Simulation summary

formula	symmetry	system	functional	average volume per atom [Å3/atom]	lab value
V3HfSSe7	Cm	-	r²SCAN+rVV10	21	-
Cs2UO2Cl4	C2/m	+2.25% biaxial strain in the (001) plane	DFT-r2SCAN	30	unstrained Cs2UO2Cl4 (C2/m): volume 29.24 Å³/atom (diffraction)
W2PtAl3	R-3m	-	DFT-r2SCAN	15	-
La2NiIn4Ge2	I4/mmm	-	DFT-PBEsol	23	-
CaY2ZrO6	R3	-	GAM	15	-
V5Al4	I4/mmm	(110) plane strained biaxially by +0.5%	MACE-MPA-0 (machine-learned potential)	14	-
MnZnCd2In3	C2/m	-	DFT-r2SCAN	22	-
InGa2BP4	Amm2	-	PET-OMAD-S (machine-learned potential)	19	-
In3Al2P3As2	R3m	(0001) plane strained biaxially by -3.6%	DFT-HSE06	23	-
α-cristobalite GeO2	-	-	DFT (LDA)	14	GeO2 (P42/mnm): volume 9.23 Å³/atom (diffraction)
GaB4AsSb4	Cm	(001) plane strained biaxially by -3.6%	DFT-PBEsol	18	-
hexagonal WO3	P6/mmm	(11-20) plane strained biaxially by +1%	DFT (LDA)	15	unstrained WO3 (P6/mmm): volume 14.99 Å³/atom (diffraction)